Simulation summary

Cr2AsTe6 (space group P-31m) was studied in PBEsol, where its formation energy equals -0.09 eV/atom.

Sb2AsTe (space group R-3m, No. 166) was studied in HSE06 (remark: doubtful), where its density of states within about 0.2 eV of the Fermi level equals 0.564 states/eV per atom and its mean Fermi velocity equals 10.96 10⁵ m/s.

Within PBEsol, CdS (cadmium sulphide) (space group P42/mnm, No. 136) is found to have a volume of 26.2 Å³/atom. As measured, CdS (F-43m) has a volume of 24.81 Å³/atom (diffraction).

Within r2SCAN, ZrHf2Ge2 (space group P4/mbm, No. 127) is found to have a bulk modulus of 137 GPa.

Within PBEsol, Li3ScBi2 (space group P-3m1) (on the lattice of Li3YBi2) is found to have a mean distance to the nearest neighbour of 2.851 Å and a mean distance from the Sc site to its 14 nearest neighbours of 3.404 Å.

Within SCAN, ScSbSeTe2 (space group R-3m, No. 166) is found to have a density of states within about 0.2 eV of the Fermi level of 0.143 states/eV per atom.

Within r2SCAN-L, BaAs3 (space group C2/m) (-2% uniaxial strain along [001]) is found to have a density of states within about 0.2 eV of the Fermi level of 0.054 states/eV per atom.

BaIn6Pb2 (space group P4/mmm) was studied in HSE03+SOC, where its volume equals 30.8 Å³/atom.

Within r2SCAN, NiRuCu3 (space group Imm2) is found to have a formation energy of 0.14 eV/atom.

Within PBEsol, InSbTe2 (space group P4/mmm, No. 123) (remark: doubtful: the average over energy may be far from the value at the Fermi level itself, and can even change the other way) is found to have a density of states within about 0.4 eV of the Fermi level of 0.393 states/eV per atom.

In3Zr2Sc (space group Cmmm, No. 65) (-3.6% biaxial strain in (010), no Poisson relaxation) was studied in PBEsol, where its density of states within about 0.2 eV of the Fermi level equals 0.737 states/eV per atom, its energy relative to the unstrained cell equals 41.21 meV/atom and its mean in-plane stress, positive in tension equals -9.337 GPa.

PtRu5CoNb5 (space group Imm2, No. 44) was studied in LDA (remark: doubtful: it includes the strain energy of another functional's geometry), where its formation energy equals -0.23 eV/atom.

Within MACE-MPA-0 (machine-learned potential), AlGa2BiN4 (space group Ama2, No. 40) is found to have a transverse speed of sound in a polycrystal of 2.706 km/s and an elastic Debye temperature of 381.8 K.

PtTbAs (space group F-43m, No. 216) was studied in optPBE-vdW, where its net magnetic moment equals 1.99 μB/atom.

Within DD-PBE0, C8H32B6CrO2 (space group P21/c, No. 14) (at a pressure of 1.5 GPa) (remark: not the ground state; doubtful: the cells may be in different spin or electronic states, so their differences needn't come from the stated change) is found to have a net magnetic moment of 0.08 μB/atom.

Ni3CeB2 (space group P6/mmm, No. 191) was studied in WC, where its density of states within about 0.2 eV of the Fermi level equals 1.370 states/eV per atom.